DFT results

Task: estimate the DFT-LDA result for a sheet of hexagonal GaTe (P63/mmc) (1 layer).
Answer: cleavage energy 0.15 J/m2

Task: estimate the DFT (PBEsol) result for a (11-20)-oriented MoSiC2 surface (P63mc) (t_film = 6.2 Å) (remark: doubtful: the gap is so narrow that the bands may be crossed or inverted).
Answer: calculated smallest direct gap 0.196 eV

Task: estimate the DFT (PBEsol) result for a (110)-oriented CdTe surface (t_film = 6.9 Å).
Answer: ionization energy 5.25 eV
When it is measured, the ionisation energy is 5.78 eV ((110) face).

Q: What does DFT (PBEsol) give for a neutral Li vacancy (V_Li) (next to 3 Bi and 9 Li) in Li5Bi (R32) (24-atom supercell, Bi-rich conditions) (remark: doubtful: it includes the strain energy of another functional's geometry)?
A: The defect formation energy is 0.20 eV.

Q: What does MACE-MPA-0 (machine-learned potential) give for a neutral Ca vacancy (V_Ca) in SrCaCu2O4 (P4/mmm) (32-atom cell, chemical potentials of the pure elements)?
A: The defect formation energy is 7.04 eV.

Q: What does DFT (PBE) give for Si incorporated on the Ga sublattice (Si_Ga) (site 2 of 2) in ScGaAlN3 (P3m1) (1/6 substitution) (remark: doubtful: the moment doesn't fit the electron count, so bands are partly filled on this k-mesh)?
A: The net spin moment of the cell is 0.875 μB and the largest spin moment on one atom is 0.156 μB.

Task: estimate the Stillinger-Weber (force field) result for HgZn4Se3Te2 (R3m).
Answer: volume 25.8 Å³/atom

Q: What does DFT (PBE) give for FeRu (P4/mmm)?
A: The density of states within about 0.4 eV of the Fermi level is 1.470 states/eV per atom, the shear modulus (Hill average) is 167.6 GPa, the Young's modulus (Hill average) is 422.0 GPa, the Poisson's ratio (Hill average) is 0.259, the longitudinal speed of sound in a polycrystal is 6.965 km/s and the transverse speed of sound in a polycrystal is 3.972 km/s.

Task: estimate the WC result for a (001) slab of Te (≈10 Å thick, Te → Se substitution at the outermost Te sites).
Answer: work function 5.58 eV

Task: estimate the DFT (PBE) result for the (0001) surface of β-Ge3N4 (P63/m) (6.2 Å film).
Answer: ionization energy 6.21 eV

Q: What does PET-MAD-S 1.6 (machine-learned potential) give for InAl2N2P (P3m1) (remark: without LO-TO splitting)?
A: The top optical phonon is 730 cm-1.

Task: estimate the r2SCAN+rVV10 result for a (11-20)-oriented InBP2 surface (R3m) (t_film = 5.4 Å) (remark: doubtful: it includes the strain energy of another functional's geometry).
Answer: surface energy 0.37 J/m2